DFT results

With DFT-PBE, we obtain for BaCaLuAsO6 in P42/mmc (+2% biaxial strain in the (001) plane, other dimensions held) an avg. NN distance r<sub>NN</sub> of 2.115 Å, a shortest As–neighbor distance in the first coordination shell of 1.863 Å and a longest As–X distance (X = first-shell neighbor) of 1.908 Å.

With HSE06@PBE, we obtain for tetragonal SnZnHgS<sub>4</sub> in I-4 (-4.5% uniaxial strain along [110], other dimensions held) a calculated smallest valence-to-conduction band gap at the same k-point of 2.056 eV.

With DFT-PBE, we obtain for trigonal SnIn<sub>2</sub>Bi<sub>3</sub>Au<sub>3</sub> in P3m1 a volumetric mass density of 10.54 g/cm^3, an avg. NN distance r<sub>NN</sub> of 2.931 Å, a unit cell dimension a of 4.818 Å, a unit-cell edge length c of 12.27 Å and a Bi-site bond length averaged over the 10 nearest neighbours of 3.320 Å.

With DFT-PBEsol, we obtain for rhombohedral SnAg in R-3m a volume per atom of 21.1 Å³ per atom.

Calculations on zinc-blende GaAs in F-43m (-1.5% uniaxial strain along [111]) with HSE06@PBE yield a calculated band gap of 0.81 eV. When unstrained GaAs (zincblende, F-43m) is measured, the band gap is 1.43 eV.

With DFT (r2SCAN), we obtain for trigonal SnGeSi<sub>4</sub> in P3m1 a unit cell dimension a of 4.004 Å, a unit-cell edge length c of 9.832 Å, a volumetric mass density of 3.693 g/cm^3 and an avg. NN distance r<sub>NN</sub> of 2.391 Å.

With PET-OMat-S (machine-learned potential), we obtain for Sc2CN in R-3m a c<sub>44</sub> of 105.3 GPa, a VRH Poisson's ratio of 0.307, a longitudinal sound velocity v<sub>l</sub> (polycrystalline) of 8.468 km/s, a speed of sound (shear waves, polycrystal) of 4.471 km/s and a Debye temperature derived from elastic moduli of 646.4 K.

With DFT-PBEsol, we obtain for 3C-AlN (remark: without LO-TO splitting) an ω<sub>max</sub>(Γ) of 651 1/cm. Experimentally, AlN (F-43m) has a highest zone-centre phonon of 646 cm⁻¹ (film, infrared spectroscopic ellipsometry).